Relaxed structures from a DFT study of Ir on Ba's site in BaTiO3 (P4mm)

They can include metastable forms and reference structures, such as a clean host or a free molecule. Learned potentials proposed many of the starting structures, and made any amorphous part.

A periodic cell (Ba11IrO36Ti12, charge -1), relaxed in DD-RSH-CAM with forces of up to 0.10 eV/Å left:
60
Lattice="-3.972 -7.944 -4.1134 3.972 -7.944 4.1134 -7.944 3.972 4.1134" pbc="T T T"
Ti -5.977 -6.024 -2.202
O -2.016 -11.912 -1.962
O -3.971 -9.951 -1.977
O -5.964 -7.954 -1.981
O -1.942 -7.946 -1.975
O -7.907 -5.995 -1.962
O -3.95 -5.928 -1.971
O -1.972 -3.934 -1.997
Ba -4 -3.985 -0.052
Ba -0.044 -11.904 0.02
Ba -4.017 -7.984 -0.028
Ba -7.937 -4.003 0.016
O -1.964 -5.991 0.095
O -5.959 -1.95 0.11
O -2.014 -2.024 0.08
O -2.07 -13.831 0.168
O -2.003 -9.917 0.178
O -9.863 -6.036 0.166
O -5.966 -5.997 0.16
O -5.993 -9.967 0.29
Ti -1.961 -1.925 1.816
Ti -6.041 -6.041 1.947
Ti -2.005 -5.994 1.874
Ti -10.031 -5.932 1.907
Ti -10.039 -2.074 1.905
Ti -6.022 -1.983 1.899
Ti -2.076 -9.955 1.974
Ti 1.93 -5.922 1.998
O -1.935 -3.985 2.044
O -3.922 -1.948 2.049
O -1.972 -11.882 2.141
Ti -6.055 -10.018 2.075
O 0.06 -9.903 2.117
O -1.952 -7.913 2.119
O -7.906 -5.959 2.138
O -3.911 -5.987 2.056
O 0.021 -5.971 2.113
O -5.963 -3.931 2.059
O -7.883 -1.973 2.104
O -5.948 0.004 2.129
O -3.927 -9.906 2.153
O -5.957 -7.902 2.163
O -5.812 -11.944 2.284
O -7.973 -9.815 2.285
O 2.016 -7.916 2.254
Ba -3.958 -3.961 3.709
Ba -3.991 -7.91 4.087
Ba 0.002 -7.933 4.078
Ba -7.924 -3.987 4.075
Ba -0.053 -3.96 4.081
Ba -3.977 -0.058 4.082
Ba -7.954 -0.001 4.074
O -5.903 -9.877 4.263
O -5.915 -5.915 4.294
O -1.987 -5.928 4.345
O -5.926 -1.996 4.323
Ti -6.018 -6 6.103
Ti -1.98 -5.984 6.125
O -3.927 -5.96 6.365
Ir -3.879 -3.908 6.513

A periodic cell (Ba11IrO36Ti12, charge +5, net moment 2 μB), relaxed in DD-RSH-CAM with forces of up to 0.18 eV/Å left:
60
Lattice="-3.972 -7.944 -4.1134 3.972 -7.944 4.1134 -7.944 3.972 4.1134" pbc="T T T"
Ti -2.158 -6.021 -2.165
O -2.028 -3.944 -2.015
O -1.981 -7.91 -1.906
O -5.991 -7.82 -1.919
Ti -2.17 -9.808 -1.756
O -4.011 -5.874 -1.845
O -3.972 -9.894 -1.733
Ti -5.887 -5.859 -1.668
Ba -0.09 -11.956 0.002
O -1.97 -9.94 0.041
Ba -0.134 -4.011 0.003
Ba -8.171 -3.942 -0.008
O -6.001 -2.038 0.02
O -0.389 -15.136 0.086
O -5.997 -9.882 0.14
Ba -3.99 -7.867 0.135
Ba -0.09 -7.864 0.059
O -6.007 -5.861 0.101
Ba -3.933 -3.875 0.077
O -1.542 -1.713 0.133
O -1.958 -5.971 0.207
Ti -6.13 -9.758 1.94
Ti -6.153 -1.987 1.933
O -2.014 -12.03 1.996
O -7.992 -9.745 2.02
O -7.957 -5.905 2.036
Ti -2.144 -5.855 2.006
O -7.915 -1.959 2.047
O -3.737 -1.952 1.98
O -5.952 0.004 2.029
O -4.001 -10.001 2.116
O 0.082 -9.89 2.118
O -2.018 -8.075 2.128
O -5.992 -7.937 2.089
O -3.961 -5.919 2.113
Ti -6.158 -5.832 2.113
O -1.896 -4.052 2.103
O -5.994 -3.949 2.097
Ti -1.942 -1.716 2.071
Ti -2.148 -9.874 2.159
O 0.366 -6.095 2.244
Ba 0.097 -7.989 4.045
Ba -3.963 -3.895 3.97
O -5.952 -1.936 4.038
Ba -4.02 0.078 4.047
Ba -4.062 -7.956 4.05
O -6.062 -5.975 4.096
O -1.94 -5.988 4.127
Ba -0.05 -3.955 4.113
O -6.67 2.375 4.196
O -6.02 -9.879 4.306
Ti -5.909 -1.754 5.82
Ti -6.1 -6.105 5.924
Ti -1.915 -6.098 5.872
O -3.989 -6.091 6.145
O -5.987 0.081 6.108
O -0.121 -5.895 6.23
O -5.475 -4.166 6.271
O -2.465 -4.042 6.332
Ir -3.998 -4.67 7.46

A periodic cell (Ba11IrO36Ti12, charge +4, net moment 3 μB), relaxed in DD-RSH-CAM with forces of up to 0.16 eV/Å left:
60
Lattice="-3.972 -7.944 -4.1134 3.972 -7.944 4.1134 -7.944 3.972 4.1134" pbc="T T T"
Ti -2.152 -5.976 -2.197
Ti -2.254 -9.749 -2.031
O -2.028 -3.959 -2.018
O -2.007 -7.893 -1.91
O -6.012 -7.824 -1.9
O -4.008 -5.848 -1.803
O -3.993 -9.864 -1.711
Ti -5.886 -5.862 -1.677
Ba -0.125 -11.91 -0.029
Ba -0.114 -7.89 0.018
Ba -0.105 -4.016 -0.035
Ba -8.172 -3.93 -0.035
O -2.006 -9.925 0.129
Ba -3.983 -7.858 0.119
O -6.005 -5.856 0.098
Ba -3.93 -3.869 0.064
O -5.986 -2.045 0.09
O -0.348 -15.136 0.202
O -6.016 -9.896 0.175
O -1.948 -5.966 0.202
O -1.549 -1.729 0.151
Ti -6.143 -2.003 1.896
O -2.017 -12.027 1.997
Ti -2.151 -9.875 1.973
O -7.998 -9.729 2.042
Ti -6.135 -9.743 1.964
O -7.935 -5.901 2.035
Ti -2.115 -5.853 1.997
O 1.923 -3.912 2.01
O -7.941 -1.973 2.047
O -3.755 -1.961 1.997
Ti -1.961 -1.718 2.042
O -5.914 -0.019 2.033
O -4.088 -13.828 2.125
O -4.014 -10.001 2.106
O 0.125 -9.887 2.109
O -2.009 -8.059 2.137
O -5.989 -7.917 2.087
O -3.937 -5.915 2.115
Ti -6.144 -5.834 2.104
O -5.979 -3.958 2.113
O -1.889 -4.037 2.102
O 0.311 -6.095 2.24
Ba -4.021 -7.967 4.031
Ba 0.063 -7.992 4.028
Ba -3.961 -3.901 3.983
O -6.035 -5.974 4.102
Ba -0.049 -3.944 4.092
O -5.958 -1.959 4.085
Ba -4.044 0.078 4.055
O -1.946 -5.976 4.162
O -6.017 -9.846 4.274
O -6.509 2.264 4.296
Ti -5.928 -1.779 5.848
Ti -6.058 -6.107 5.921
Ti -1.93 -6.127 5.918
O -3.954 -6.154 6.147
O -5.49 -4.133 6.298
O -2.514 -4.052 6.392
Ir -4.024 -4.667 7.449

A periodic cell (Ba11IrO36Ti12, charge +3), relaxed in r2SCAN with forces of up to 0.45 eV/Å left:
60
Lattice="-3.972 -7.944 -4.1134 3.972 -7.944 4.1134 -7.944 3.972 4.1134" pbc="T T T"
Ti -5.761 -6.026 -2.062
O -1.96 -11.993 -1.965
O -1.946 -3.959 -1.974
O -3.937 -9.993 -1.913
O -3.916 -5.978 -1.9
O -5.96 -7.976 -1.78
Ba -0.053 -3.928 -0.051
Ba -3.934 -7.983 0.025
Ba -7.984 -4.037 -0.038
Ba -3.983 -3.988 -0.009
O -1.973 -9.974 0.148
O -9.928 -6.083 0.133
O -5.938 -5.974 0.074
O -1.956 -6.007 0.118
O -5.966 -2.052 0.084
O -1.61 -1.479 0.07
O -5.972 -10.07 0.185
Ti -6.032 -5.956 1.94
Ti -10.025 -5.921 1.92
Ti -2.046 -5.888 1.929
Ti -9.94 -2.105 1.919
Ti -6.043 -2.04 1.919
O -1.968 -12.096 1.987
Ti -5.927 -9.902 2.019
Ti -1.971 -9.917 1.968
O -1.958 -3.993 1.998
O -3.859 -1.974 1.973
Ti -1.935 -1.837 1.979
O -4.037 -10.094 2.128
O 0.017 -9.965 2.14
O -2.007 -8.052 2.127
O -6.012 -8.039 2.073
O -7.905 -5.992 2.082
O -3.959 -6.005 2.081
O 0.025 -6.019 2.135
O -9.877 -4.007 2.103
O -5.951 -3.993 2.083
O -7.924 -2.018 2.08
O -6.034 0.011 2.056
Ba -3.977 -3.971 3.987
Ba -7.984 -8.03 4.065
Ba -3.962 -7.969 4.054
Ba -0.02 -7.935 4.093
Ba -7.978 -3.999 4.069
Ba 0.006 -4.005 4.085
O -5.968 -1.966 4.146
Ba -3.983 -0.02 4.078
O 2.392 -6.526 4.197
O -5.982 -6.034 4.155
O -5.947 -9.878 4.254
O -2.044 -5.88 4.283
Ti -6.049 -6.114 5.967
Ti -6.072 -1.901 5.967
Ti -1.944 -6.055 6.118
O -0.083 -5.939 6.173
O -5.945 -3.998 6.158
O -4.08 -5.763 6.293
O -4.056 -2.23 6.293
O -2.491 -4.007 6.693
Ir -4.389 -3.992 7.336

A periodic cell (Ba11IrO36Ti12, charge +4, atomic moments summing to 0.9 μB), relaxed in r2SCAN:
60
Lattice="-3.972 -7.944 -4.1134 3.972 -7.944 4.1134 -7.944 3.972 4.1134" pbc="T T T"
Ti -5.784 -5.939 -2.016
O -3.938 -9.937 -1.944
O -1.917 -7.925 -1.886
O -3.893 -5.891 -1.921
O -5.921 -7.933 -1.824
Ti -1.937 -6 -1.718
Ba -3.88 -11.909 -0.013
O -5.944 -9.941 0.004
Ba -7.945 -7.88 -0.03
Ba -7.935 -3.941 -0.014
O -1.74 -14.25 0.11
Ba -3.925 -7.919 0.074
O -9.849 -5.946 0.107
O -5.931 -5.942 0.092
O -1.915 -5.922 0.079
Ba -3.979 -3.9 0.05
O -11.074 -3.57 0.127
O -5.955 -1.979 0.095
O -1.706 -1.485 0.067
O -1.942 -9.943 0.173
Ti -5.901 -9.958 1.804
Ti -9.933 -5.841 1.919
Ti -5.922 -1.862 1.938
O -5.806 -11.905 1.998
Ti -1.972 -9.857 1.985
Ti -6.007 -5.855 1.978
O -1.978 -3.958 2.018
O -8.03 -1.969 1.994
O -3.967 -1.913 2.031
O -1.963 -12.008 2.059
O -3.994 -9.926 2.135
O 0.075 -9.93 2.137
O -1.948 -7.96 2.108
O -9.861 -7.945 2.114
O 1.956 -7.9 2.054
O -7.908 -5.951 2.112
O -3.93 -5.969 2.085
O 0.036 -5.914 2.122
O -5.955 -3.994 2.102
Ti -1.859 -1.79 2.062
O -9.854 0.03 2.081
O -6.054 0.049 2.056
O -3.982 1.954 2.056
O -6.037 -8.126 2.171
Ti -2.023 -5.836 2.156
Ir 3.31 -7.889 3.428
Ba -3.986 -3.923 4.03
Ba -7.961 -8.003 4.079
Ba -3.944 -7.933 4.062
Ba -0.039 -7.886 4.126
O -2.019 -5.91 4.15
Ba -7.91 -3.976 4.133
Ba -7.925 0.163 4.092
O -5.917 -5.983 4.182
O -5.978 -1.91 4.156
Ti -6.009 -6.064 5.993
Ti -6.057 -1.827 5.97
Ti -1.872 -5.83 6.11
O -4.015 -2.289 6.328
O -4.01 -5.561 6.394

A periodic cell (Ba11IrO36Ti12, charge +2, atomic moments summing to 0.9 μB), relaxed in r2SCAN:
60
Lattice="-3.972 -7.944 -4.1134 3.972 -7.944 4.1134 -7.944 3.972 4.1134" pbc="T T T"
O -1.943 -7.928 -1.99
Ti -5.871 -6.086 -2.04
O -7.895 -5.994 -2.05
O -3.901 -9.962 -1.934
O -3.922 -5.904 -1.95
O -5.916 -7.912 -1.787
Ba -3.939 -7.97 0.022
Ba -7.927 -3.998 -0.019
Ba -3.981 -3.978 0.022
Ba -0.036 -3.867 -0.038
O -5.971 -9.961 0.123
O -1.951 -9.937 0.132
O -9.899 -5.959 0.107
O -5.932 -5.937 0.089
O -1.964 -5.944 0.12
O -5.956 -1.993 0.107
O -1.764 -1.545 0.128
Ti -1.984 -10.01 1.948
Ti -2.034 -6.005 1.938
Ti -10 -5.868 1.912
Ti -9.972 -2.066 1.905
O -1.977 -11.937 2.039
Ti -5.881 -10.046 2.009
O 1.867 -7.941 2.039
Ti -6.015 -6.038 1.963
O -1.973 -3.861 2.026
Ti -6.034 -2.029 1.959
O -5.778 -11.893 2.087
O 0.024 -9.967 2.118
O -3.952 -9.902 2.106
O -9.842 -8.003 2.131
O -6.019 -7.961 2.089
O -1.947 -7.911 2.108
O -3.952 -5.96 2.097
O -7.905 -5.943 2.094
O 0.02 -5.905 2.115
O -5.936 -3.922 2.114
O -7.93 -1.977 2.097
Ti -1.987 -1.952 2.079
O -3.898 -1.909 2.055
O -9.851 0.068 2.127
O -6.041 0.099 2.103
Ir 3.258 -7.944 3.386
Ba -3.969 -3.973 4.027
Ba -7.965 -8.051 4.067
Ba -3.949 -7.96 4.066
Ba -0.079 -7.947 4.121
Ba -7.97 -3.978 4.06
Ba 0.017 -3.991 4.086
Ba -3.992 0.006 4.092
O -5.925 -9.912 4.207
O 2.201 -6.376 4.226
O -5.951 -5.991 4.189
O -5.951 -1.944 4.187
O -2.023 -5.905 4.261
Ti -6.063 -6.056 5.996
Ti -6.078 -1.886 5.998
Ti -1.903 -5.942 6.109
O -4.005 -5.524 6.393
O -4.005 -2.406 6.386

A periodic cell (Ba11IrO36Ti12, atomic moments summing to 0.9 μB), relaxed in r2SCAN with forces of up to 0.13 eV/Å left:
60
Lattice="-3.972 -7.944 -4.1134 3.972 -7.944 4.1134 -7.944 3.972 4.1134" pbc="T T T"
Ti -5.925 -5.998 -2.204
O -1.975 -11.962 -1.996
O -3.963 -9.975 -1.984
O -5.964 -7.956 -1.985
O -1.95 -7.957 -1.986
O -7.928 -5.988 -1.984
O -3.967 -5.926 -1.992
O -1.995 -3.971 -1.996
Ba -3.979 -7.949 -0.058
Ba -0.031 -11.93 -0.015
Ba -7.927 -3.964 0.023
Ba -3.998 -3.973 -0.03
Ba -0.018 -3.971 -0.015
O -2.048 -13.842 0.115
O -1.995 -9.922 0.132
O -9.883 -6.015 0.112
O -5.966 -5.99 0.119
O -1.983 -5.984 0.098
O -5.967 -1.964 0.106
O -2.021 -2.034 0.083
O -5.973 -9.959 0.203
Ti -6.019 -5.951 1.942
Ti -2.023 -5.968 1.918
Ti -10.001 -5.879 1.91
Ti -9.991 -2.021 1.908
Ti -5.998 -1.931 1.941
Ti -1.95 -1.916 1.868
Ti 1.906 -9.969 2.01
Ti -5.887 -9.877 2.031
Ti -2.002 -9.931 1.962
Ti 1.892 -5.901 2.01
O -1.994 -11.897 2.119
O -3.962 -9.894 2.123
O 0.001 -9.925 2.11
O -5.979 -7.965 2.143
O -1.968 -7.94 2.127
O -7.935 -5.979 2.118
O -3.964 -5.998 2.077
O 0.004 -5.984 2.111
O -5.973 -4.002 2.075
O -1.951 -4.01 2.075
O -7.923 -1.985 2.12
O -3.956 -1.964 2.07
O -5.953 -0.017 2.133
O -5.817 -11.902 2.296
O -7.943 -10.026 2.257
O 1.994 -7.966 2.289
Ba -3.969 -3.953 3.777
Ba -3.961 -7.895 4.114
Ba -0.002 -7.928 4.119
Ba -7.942 -3.974 4.082
Ba -0.024 -3.958 4.097
Ba -3.97 -0.033 4.098
O -5.9 -9.866 4.23
O -5.938 -5.926 4.282
O -2.011 -5.903 4.318
O -5.935 -2.029 4.276
Ti -1.93 -5.929 6.157
O -3.976 -5.997 6.347
Ir -3.9 -4.039 6.698
